Computed values

the gas-phase reaction MoO2Br2 + Si(OH)(NH2)3 → MoO2(OSi(NH2)3)Br + HBr (second reactant: a molecular model of a silanol on nitride; surface modeled: silicon nitride) was studied in PBE0-D3(BJ)//ωB97X-D3(BJ) (remark: not checked against measurements; the saddle lies below the separated products; another of the model's groups binds in the highest saddle, which may lie too low), where its activation enthalpy at 298 K relative to the separated reactants on the singlet surface equals -12.8 kJ mol⁻¹.
Within DFT-r2SCAN, HfReSi (space group P-62m) is found to have a cell parameter a of 6.936 Å and a lattice parameter c of 3.382 Å. Experiment gives it a = 6.924, c = 3.389 Å (X-ray powder diffraction).
A Zn atom (bonded to 3 O; 3.03 Å from the defect) at interstitial H (charge +1; as a hydroxyl; nearest metals Zn at 2.3 Å, In at 2.5 Å, Zn at 2.7 Å, Zn at 2.7 Å and Zn at 2.8 Å) in amorphous indium zinc oxide with an atomic In:Zn ratio of 1:3 was studied in HSE06 on r2SCAN geometries (remark: such values missed their lab check; a learned potential made the glass; includes a lasting rearrangement of the glass), where its nuclear quadrupole coupling constant C_Q of ⁶⁷Zn equals 51.3 MHz.
Within r2SCAN+rVV10//rev-vdW-DF2, W((CH3)3CN)(N(CH3)2) adsorbed on W(110) (remark: the same calculation in rev-vdW-DF2 missed its lab check) is found to have a formation energy referenced to solid W and gas-phase CH4, NH3 and H2 of 2.71 eV.